Computed values

TPSS run on β-Ga2O3 (C2/m), Sn substituting for Ga (4-fold site), 25% Sn finished: calculated largest energy gap near the Fermi level = 0.661 eV, calculated energy gap between occupied and unoccupied states = 0.000 eV [experiment: undoped Ga2O3 (C2/m): band gap = 4.9 eV (bulk)]
PBE run on monoclinic NbLaBa2O6 (C2/m), neutral La-on-Ba antisite defect, 30-atom simulation cell finished: calculated largest energy gap near the Fermi level = 3.279 eV, calculated energy gap between occupied and unoccupied states = 0.000 eV
HSE03 run on hexagonal MoWSe4 (P-6m2), -1.2% biaxial strain in the (0001) plane finished: calculated largest energy gap near the Fermi level = 1.146 eV, calculated energy gap between occupied and unoccupied states = 1.146 eV [experiment: Mo0.5W0.5Se2 (monolayer, P63/mmc): optical gap = 1.65 eV (monolayer, 12 K, photoluminescence)]
revPBE run on tetragonal γ-AlLiO2, Cd substitutional on Li, doped with 25% cadmium finished: calculated largest energy gap near the Fermi level = 2.834 eV, calculated energy gap between occupied and unoccupied states = 0.000 eV
PBE run on rhombohedral GaAl2InO6 (R3), Ge substitutional on In, 1-in-4 replacement finished: calculated largest energy gap near the Fermi level = 2.161 eV, calculated energy gap between occupied and unoccupied states = 0.000 eV
HSEsol run on HfSnS4 (P-3m1), Bi substituting for Sn, 1 in 4 finished: calculated largest energy gap near the Fermi level = 0.464 eV, calculated energy gap between occupied and unoccupied states = 0.000 eV
PBEsol run on triclinic Al3GaMg2O8 (P1), neutral Ga-on-Al antisite defect (site 2 of 3), 28-atom simulation cell (remark: doubtful: it relaxed to a cell whose proportions differ from the given one's by over 8%) finished: calculated largest energy gap near the Fermi level = 3.246 eV, calculated energy gap between occupied and unoccupied states = 3.246 eV
PBE run on HfSnZr2O6S2 (Fmm2), Nb substituting for Zr, 1 in 4 finished: calculated largest energy gap near the Fermi level = 1.658 eV, calculated energy gap between occupied and unoccupied states = 0.000 eV
AM05 run on monoclinic WK2O4 (C2/m) finished: calculated largest energy gap near the Fermi level = 4.764 eV, calculated energy gap between occupied and unoccupied states = 4.764 eV
r2SCANh run on α-CdSO4 finished: calculated largest energy gap near the Fermi level = 4.682 eV, calculated energy gap between occupied and unoccupied states = 4.682 eV
HSE06@PBE run on orthorhombic Sn3GeO8 (Immm), neutral O vacancy defect (site 2 of 3), 24-atom simulation cell finished: calculated largest energy gap near the Fermi level = 2.681 eV, calculated energy gap between occupied and unoccupied states = 2.681 eV
PBEsol run on orthorhombic TaSbO5 (Amm2) finished: calculated largest energy gap near the Fermi level = 1.220 eV, calculated energy gap between occupied and unoccupied states = 1.220 eV
PW91 run on PtSSe, P substituting for S in a sheet, 1 in 12 finished: calculated largest energy gap near the Fermi level = 0.956 eV, calculated energy gap between occupied and unoccupied states = 0.000 eV
PBE+D3(BJ) run on trigonal WMo2S5Se (P3m1), Al substitutional on W, 1-in-4 replacement (remark: doubtful) finished: calculated largest energy gap near the Fermi level = 0.313 eV
HSE06 run on W2MoS6, neutral S-on-Mo antisite defect in a sheet, 36-atom simulation cell finished: calculated largest energy gap near the Fermi level = 0.968 eV, calculated energy gap between occupied and unoccupied states = 0.968 eV
r2SCAN0 run on tetragonal PaYO4 (I41/amd) finished: calculated largest energy gap near the Fermi level = 5.644 eV, calculated energy gap between occupied and unoccupied states = 5.644 eV
PBE run on orthorhombic Ta2Ba2O7 (Imma) finished: calculated largest energy gap near the Fermi level = 2.978 eV, calculated energy gap between occupied and unoccupied states = 2.978 eV
r2SCAN+D3(BJ)-ATM run on 4H-SiC finished: calculated largest energy gap near the Fermi level = 2.602 eV, calculated energy gap between occupied and unoccupied states = 2.602 eV [experiment: band gap = 3.3 eV (4H, approximate)]
PBE run on trigonal Zn2MgS2Se (P3m1) finished: calculated largest energy gap near the Fermi level = 1.684 eV, calculated energy gap between occupied and unoccupied states = 1.684 eV
HSE06@PBE run on trigonal SnSSe (P3m1), neutral O at an interstitial site, 24-atom simulation cell finished: calculated largest energy gap near the Fermi level = 1.042 eV, calculated energy gap between occupied and unoccupied states = 1.042 eV [experiment: SnSSe (alloy, P-3m1): band gap = 1.59 eV (nanostructure, diffuse reflectance)]
HSE06 run on monoclinic AlInCu2O4 (P2/m) finished: calculated largest energy gap near the Fermi level = 2.527 eV, calculated energy gap between occupied and unoccupied states = 2.527 eV
HSE06+D3(BJ)-ATM run on orthorhombic Hf2SnZrSi4O16 (Immm), neutral Si vacancy defect (site 2 of 2), 24-atom simulation cell finished: calculated largest energy gap near the Fermi level = 2.953 eV, calculated energy gap between occupied and unoccupied states = 0.673 eV, total spin moment per cell = 4 μ_B, maximum spin magnetic moment on a single atom = 1.026 μ_B
HSE06@PBE run on orthorhombic BC2N (Pmm2) finished: calculated largest energy gap near the Fermi level = 2.826 eV, calculated energy gap between occupied and unoccupied states = 2.826 eV [experiment: BC2N (phase not stated): band gap = 2.1 eV (indirect, high-resolution EELS)]
HSE06@PBE run on rhombohedral LiPF6 (R-3), Sb substitutional on P, 1-in-4 replacement finished: calculated largest energy gap near the Fermi level = 7.995 eV, calculated energy gap between occupied and unoccupied states = 7.995 eV
HSE06 run on rhombohedral AlGaB3N5 (R3m), Sn substitutional on Al, 1-in-4 replacement finished: calculated largest energy gap near the Fermi level = 2.442 eV, calculated energy gap between occupied and unoccupied states = 0.000 eV, maximum spin magnetic moment on a single atom = 0.142 μ_B
PBEsol run on monoclinic Al3InNAs3 (Cm) finished: calculated largest energy gap near the Fermi level = 0.428 eV, calculated energy gap between occupied and unoccupied states = 0.428 eV
B3LYP run on CdHgS2 (P3m1) finished: calculated largest energy gap near the Fermi level = 1.646 eV, calculated energy gap between occupied and unoccupied states = 1.646 eV
r2SCAN run on MgCd4ZnSe6 (Cm), neutral Cd vacancy (site 4 of 4), 36-atom cell (remark: doubtful: the moment doesn't fit the electron count, so bands are partly filled on this k-mesh) finished: calculated largest energy gap near the Fermi level = 1.425 eV, calculated energy gap between occupied and unoccupied states = 0.000 eV
WC run on tetragonal ZnMgO2 (P-4m2), Au substitutional on Mg, doped with 25% gold (remark: doubtful: the moment doesn't fit the electron count, so bands are partly filled on this k-mesh) finished: calculated largest energy gap near the Fermi level = 0.802 eV, calculated energy gap between occupied and unoccupied states = 0.000 eV [experiment: ZnMgO2 (alloy, P63mc): band gap = 4.5 eV (film)]
LDA run on rock-salt SrO, Ag substitutional on Sr, doped with 12.5% silver (remark: doubtful) finished: calculated largest energy gap near the Fermi level = 2.561 eV [experiment: undoped SrO (Fm-3m): band gap = 5.8 eV]
HSE06@PBE run on monoclinic HfO2 (P21/c), Bi substitutional on Hf, 1-in-8 replacement finished: calculated largest energy gap near the Fermi level = 3.812 eV, calculated energy gap between occupied and unoccupied states = 0.795 eV, total spin moment per cell = 0.999 μ_B, maximum spin magnetic moment on a single atom = 0.182 μ_B [experiment: undoped HfO2 (monoclinic, P21/c): band gap = 5.8 eV]
PBE0 run on wolframite TaInO4 (P2/c) finished: calculated largest energy gap near the Fermi level = 6.046 eV, calculated energy gap between occupied and unoccupied states = 6.046 eV